First-principles data

VScO4 (Cmcm, No. 63) | HISS+SOC | calculated bandgap: 5.38 eV; vs measured: VScO4 (I41/amd): optical gap = 3.49 eV (77 K, lowest band of the luminescence excitation spectrum)
Ti3Mg2 (R-3m), -1.6% biaxial strain in the (0001) plane | r²SCAN | mean atomic volume: 18.5 Å³ per atom
ZnSnSe2 (R3m, No. 160) | rev-vdW-DF2 | incompressibility: 26 GPa
WOCl4 (I4, No. 79), +0.5% (001) biaxial strain | r²SCAN+rVV10 | frequency of the lowest Γ-point optical mode (negative values denote imaginary frequencies): 82.60 cm-1
Sr3K3P2Sb (P-62m, No. 189) | GGA-PBEsol | mean atomic volume: 31.9 Å³ per atom
ordered Zn0.75Cd0.25S (Amm2, No. 38) | Stillinger-Weber (force field) | frequency of the lowest Γ-point optical mode (negative values denote imaginary frequencies): 36.54 cm-1
TiHf2C3 (I4/mmm, No. 139), with the lattice vectors of Hf2ZrC3 | WC | calculated bandgap: 0.00 eV
VTa4C2N3 (P3m1, No. 156) | mBEEF | mean atomic volume: 10.5 Å³ per atom